Simulation summary

1. anatase HfO2 (I41/amd), -3% biaxial strain in the (001) plane, other dimensions held: r2SCAN meta-GGA theoretical minimum direct energy gap 5.546 eV [lab value: unstrained HfO2 (monoclinic, P21/c): smallest direct gap = 5.61 eV (powder, 300 K, diffuse reflectance)]
2. Bi$_{2}$WO$_{6}$ (bismuth tungstate) (No. 64): HSE06@PBE theoretical minimum direct energy gap 2.076 eV
3. Li$_{8}$PbO$_{6}$ (octalithium plumbate) (No. 148), applied [1$\bar{1}$00]–[0001] shear of +2.25%: GLLB-SC theoretical minimum direct energy gap 4.776 eV
4. YGaN$_{2}$ (No. 156): HSEsol theoretical minimum direct energy gap 2.258 eV
5. LiNbN2 (R-3m): PBE0@PBE theoretical minimum direct energy gap 3.235 eV
6. Rb2CdSe2O6 (R-3m): DFT-LDA theoretical minimum direct energy gap 3.858 eV [lab value: band gap = 4.75 eV (powder, UV-vis diffuse reflectance)]
7. ordered Cd$_{0.5}$Zn$_{0.5}$Cl$_{2}$, two-dimensional (2D) nanosheet: HSE06@PBE theoretical minimum direct energy gap 5.344 eV
8. ordered CsCd$_{0.5}$Hg$_{0.5}$Cl$_{3}$ (No. 225): DFT (PBE) theoretical minimum direct energy gap 0.476 eV